Calculated properties

| Formula | Symmetry | Case | Theory | Result | lab value |
|---|---|---|---|---|---|
| MoSiC2 | P-4m2 | - | LDA | electronic DOS in a window of about ±0.2 eV centered on the Fermi energy 0.673 states/eV per atom; average v_F 3.836 10⁵ m/s | - |
| orthorhombic ordered W0.75Mo0.25S2 | Pmm2 | -3.6% biaxial strain in (010), no Poisson relaxation | GFN1-xTB (tight binding) | E(ε) − E(0) 34.28 meV atom⁻¹; direction-averaged in-plane stress σ_ip (positive for tension) -9.600 GPa | - |
| rhombohedral YInFe2O6 | R32 | - | PBEsol | formation energy per atom -1.90 eV per atom | - |
| orthorhombic BST 50/50 | Pmm2 | uniaxial [001] strain of +0.8% | LDA | theoretical direct band gap 2.092 eV | BaSrTi2O6 (alloy, Pm-3m): smallest direct gap 3.96 eV (film, optical transmittance) |
| orthorhombic Nb4CN3 | Cmm2 | - | MACE-MPA-0 (machine-learned potential) | mean atomic volume 11.1 Å³/atom | - |
| ZrNb3Al2C2 | P3m1 | at 6 GPa | LDA | mean atomic volume 14.2 Å³/atom | - |
| TiCrN2 | P4/mmm | +1.2% biaxial strain in the (110) plane | LDA | electronic DOS in a window of about ±0.2 eV centered on the Fermi energy 0.515 states/eV per atom; average v_F 4.177 10⁵ m/s; spin polarization near E_F 22.88 %; largest local spin magnetic moment μ_spin 2.075 Bohr magnetons; E(ε) − E(0) 5.454 meV atom⁻¹; direction-averaged in-plane stress σ_ip (positive for tension) 8.315 GPa | - |
| tetragonal zirconium disulphide | P42/nmc | - | GFN1-xTB (tight binding) | mean atomic volume 21.0 Å³/atom | - |